DFT results

Th₂AsN₂ (space group I4/mmm), 2 GPa
functional: r²SCAN
mean atomic volume: 21 Å³ per atom

rhombohedral barium titanium oxide, under uniaxial strain of +2% in the [0001] direction
functional: MACE-MPA-0 (machine-learned potential)
mean atomic volume: 14 Å³ per atom
expt.: unstrained BaTiO3 (R3m): volume = 12.85 Å³/atom (diffraction)

ordered Cs₀.₅Rb₀.₅SnCl₃ (space group P4/mmm)
functional: PBE
mean atomic volume: 36 Å³ per atom

BaNiTl₄ (space group Pmma)
functional: PBE
mean atomic volume: 28 Å³ per atom

Al₃PAs₂ (space group P3m1), +1.2% (0001) biaxial strain
functional: r²SCAN
mean atomic volume: 23 Å³ per atom

NaCuAs (space group P6₃/mmc)
functional: r²SCAN
mean atomic volume: 20 Å³ per atom

SrAgAs (space group P6₃/mmc)
functional: PBE+D3(BJ)
mean atomic volume: 24 Å³ per atom
expt.: volume = 24.55 Å³/atom (diffraction)

Ge₂Si (space group Imma)
functional: GFN1-xTB (tight binding)
mean atomic volume: 23 Å³ per atom